Calculated properties

| Formula | Space group | Case | Theory | Remark | Result | measured |
|---|---|---|---|---|---|---|
| BaNCTeCl | P2_1/m | - | DFT (PBE) | - | bulk elastic modulus 16 GPa | - |
| YNiSn | Pnma | - | DFT (PBE) | - | unit-cell edge length a 7.145 Å; lattice parameter b 4.464 Å; cell length c 7.688 Å | a = 7.135, b = 4.448, c = 7.675 Å (diffraction, on the paper's own axes) |
| HfWTi2Si4 | Pm | - | PET-MAD-S 1.6 (machine-learned potential) | - | lowest zone-center optical phonon frequency (negative if imaginary) 114.3 cm-1 | - |
| Cs2FCl | R-3m | +1.2% biaxial strain in the (0001) plane | PBE+D3 | - | V/N 36.5 A^3/atom | - |
| barium ferroniobate | P4/mmm | biaxial ε_∥ = +1%, (001) plane | PET-OMat-S (machine-learned potential) | - | V/N 14.1 A^3/atom | - |
| KBaPbNbO6 | F-43m | - | DFT-LDA | doubtful | directionally averaged hole effective mass (harmonic mean) 1.412 mₑ | - |
| CdZn3S4 | P-43m | - | DFT (PBEsol) | - | elastic stiffness coefficient c44 39.72 GPa | - |
| In2GaAs3 | I-4m2 | - | DFT-LDA | - | unit-cell edge length a 4.163 Å; cell length c 17.75 Å; ρ_calc 5.660 g cm⁻³; average nearest-neighbor distance 2.532 Å | - |
| yttrium monoaluminate | Imma | - | SevenNet-0+D3(BJ) (machine-learned potential) | - | formation energy per atom -3.44 eV per atom | YAlO3 (perovskite, Pnma): formation enthalpy = -1813.4 kJ/mol (298 K) |
| Ca2SO | P4/mmm | - | HSE06@PBE | - | computed minimum direct band gap 3.953 eV | - |
| Mo3Al8 | C2/m | ε_[010] = -2%, uniaxial | DFT (PBEsol) | - | V/N 14.7 A^3/atom | - |
| ordered Cd0.5Zn0.5S0.5Se0.5 | P3m1 | - | DFT (PBE) | - | formation energy per atom -0.65 eV per atom | - |